Simulation summary

ordered MgSiAs0.5P1.5 (#5)
functional: PBEsol
average volume per atom: 21.3 Å³/atom

TiNbSi4 (#22)
functional: PET-OMat-S (machine-learned potential)
average volume per atom: 14.5 Å³/atom

GeLu2TiO6 (#146)
functional: MACE-MPA-0 (machine-learned potential)
average volume per atom: 13.2 Å³/atom

YVO4 (I41/amd)
functional: PET-MAD-S 1.6 (machine-learned potential)
average volume per atom: 13.3 Å³/atom
experiment: volume = 13.28 Å³/atom (diffraction)